DFT (PBE) gives orthorhombic BaI2 (under uniaxial strain of +2.25% in the [100] direction) a lattice constant a of 9.173 Å, a lattice constant b of 5.370 Å, a lattice constant c of 10.79 Å, a density of 4.890 g/cm³, a mean distance to the nearest neighbour of 3.541 Å and a shortest distance from Ba to its first shell of neighbours of 3.514 Å. In the lab, BaI2 (Pnma) shows a = 8.922, b = 5.304, c = 10.695 Å (quoted from Brackett et al., on the paper's own axes). In the lab, unstrained BaI2 (Pnma) shows a density of 5.15 g/cm³ (printed as specific gravity).
rSCAN gives rock-salt TiN a volume of 9 Å³/atom. Experiment gives it a volume of 9.49 Å³/atom (diffraction).
DFT (PBEsol) predicts that a 2D sheet of Sn2Ge2S4TeSe3 (-0.8% in-plane biaxial strain) has an energy relative to the unstrained cell of 1.675 meV/atom and a mean in-plane stress, positive in tension of -0.803 N/m.
PET-OMat-S+D3(BJ) (machine-learned potential) gives HfPtS4 in P2/m, #10 (ε_biax = +0.8% in the (100) plane) a volume of 20 Å³/atom.
DFT-LDA predicts that Li2InPb in Fm-3m, #225 has a Poisson's ratio (Hill average) of 0.289, a longitudinal speed of sound in a polycrystal of 3.116 km/s, a transverse speed of sound in a polycrystal of 1.698 km/s and an elastic Debye temperature of 210.0 K.
r2SCAN meta-GGA gives Hf3Ti2MoN6 in Pm, #6 (ε_biax = -1.6% in the (010) plane) a density of states within about 0.4 eV of the Fermi level of 0.371 states/eV per atom and a mean in-plane stress, positive in tension of -9.136 GPa.
RPBE+D3 gives CuPt-ordered InGaSb2 in R3m a calculated band gap of 0.0 eV. In experiments on Ga0.5In0.5Sb (alloy, F-43m), the band gap is 0.34 eV.
DFT (PBE) predicts that AgAu2 in Cmcm, #63 (ε_biax = +0.5% in the (001) plane) has a volume of 18 Å³/atom.